Computed values

| Crystal | Space group | Case | Method | Volume [A^3/atom] | experiment |
|---|---|---|---|---|---|
| WCuS$_4$ | P2/c | at 4 GPa | DFT (PBEsol) | 15.8 | - |
| c-hafnium(IV) nitride | - | -2.4% uniaxial strain along [111] | r2SCAN meta-GGA | 10.7 | unstrained Hf3N4 (I-43d): volume = 10.75 Å³/atom (diffraction) |